Simulation summary

When ordered In₀.₈Al₀.₂As₀.₄Sb₀.₆(0 1 0) surface in Cm (6.7 Å thick) is calculated with hybrid DFT (HSE06), the CBM depth below vacuum is 4.40 eV.
When a (100) film of SiO2 (about 8 Å thick) is calculated with DFT (PBE), the CBM depth below vacuum is 4.07 eV.
We ran optB86b-vdW on a 2D sheet of Al₃In₂GaSe₆ (remark: doubtful) and found that its CBM depth below vacuum is 3.80 eV.
We ran HSE06@PBE on a sheet of Sb4Se3Te3 in C2/m (1 layer) and found that its CBM depth below vacuum is 4.34 eV.
We ran PBE0@PBE on the (11-20) surface of Ga3AlN4 in P3m1 (7.9 Å film) and found that its CBM depth below vacuum is 3.08 eV.
We ran DFT (PBEsol) on a (100) thin film of GaAlO₃ (ca. 12 Å thick, in the ordered crystal's own setting, outermost Al sites occupied by In) and found that its CBM depth below vacuum is 4.27 eV.
We ran rev-vdW-DF2 on a 2D sheet of ordered W₀.₅Mo₀.₅SeTe in Cm (number of layers: 1) and found that its CBM depth below vacuum is 3.84 eV.
When a sheet of SnGeS2 in Pmc21 (4 layers) is calculated with DFT (LDA) (remark: doubtful), the CBM depth below vacuum is 3.58 eV.
When wolframite-type ScTaO₄(0 0 1) surface (7.7 Å thick) is calculated with DFT (LDA), the CBM depth below vacuum is 3.97 eV.
When SrZn₂Sb₂(11-20) surface in P-3m1 (4.5 Å thick) is calculated with AM05, the CBM depth below vacuum is 2.61 eV.
When a 2D sheet of MoSTe in P-3m1 (N = 2 layers) is calculated with PBE+D3(BJ), the CBM depth below vacuum is 4.97 eV.
When Mg₂ZnO₃(0 0 1) surface in Immm (13.6 Å thick) is calculated with DFT (PBE), the CBM depth below vacuum is 2.96 eV.
We ran rev-vdW-DF2 on a sheet of BN in P-6m2 (3 layers) and found that its CBM depth below vacuum is 1.57 eV. In the lab, BN (cubic, F-43m) shows an electron affinity of -0.3 eV.
We ran DFT (r2SCAN) on alpha-Rh₂O₃(0001) surface (9.2 Å thick) and found that its CBM depth below vacuum is 4.43 eV.
When zinc-blende ZnS(1 1 0) surface in F-43m (9.5 Å thick) is calculated with PBE0@PBE, the CBM depth below vacuum is 2.94 eV. In experiments on it, the electron affinity is 3.8 eV ((110) face, photoemission ionisation energy minus band gap).
We ran DFT (PBEsol) on ordered In₀.₂Ga₀.₈P₀.₆As₀.₄(0 1 0) surface in Cm (4.0 Å thick) and found that its CBM depth below vacuum is 3.73 eV.
We ran DFT (r2SCAN) on CaC2-type BaO₂(1 1 0) surface (10.7 Å thick) (remark: doubtful: the cell, or its vacuum, may be too small for this result) and found that its CBM depth below vacuum is 0.44 eV.
When the (100) surface of HfZrS4 in I-4m2 (7.6 Å film) is calculated with DFT (PBEsol), the CBM depth below vacuum is 5.04 eV.
We ran DFT (PBE) on the (110) surface of ZrNF in F-43m (3.6 Å film) and found that its CBM depth below vacuum is 2.08 eV.
When ScInO₃(0001) surface in R-3 (14.4 Å thick) is calculated with DFT (LDA), the CBM depth below vacuum is 3.57 eV.
When Cu₂O(1 1 1) surface in Pn-3m (4.9 Å thick) is calculated with hybrid DFT (HSE06), the CBM depth below vacuum is 3.93 eV. As measured, Cu2O (cuprite, Pn-3m) has an electron affinity of 3.1 eV (300 K, approximate value).
We ran DFT (LDA) on SrCdSnH₂(11-20) surface in P3m1 (14.2 Å thick) and found that its CBM depth below vacuum is 4.10 eV.
When a 2D sheet of TiSn₂S₆ in C2/m (N = 2 layers) is calculated with DFT (LDA), the CBM depth below vacuum is 6.18 eV.
When the (010) surface of TiO2 in Pnma (3.8 Å film) is calculated with DFT (PBEsol), the CBM depth below vacuum is 4.35 eV. As measured, TiO2 (phase not stated) has an electron affinity of 4.1 eV.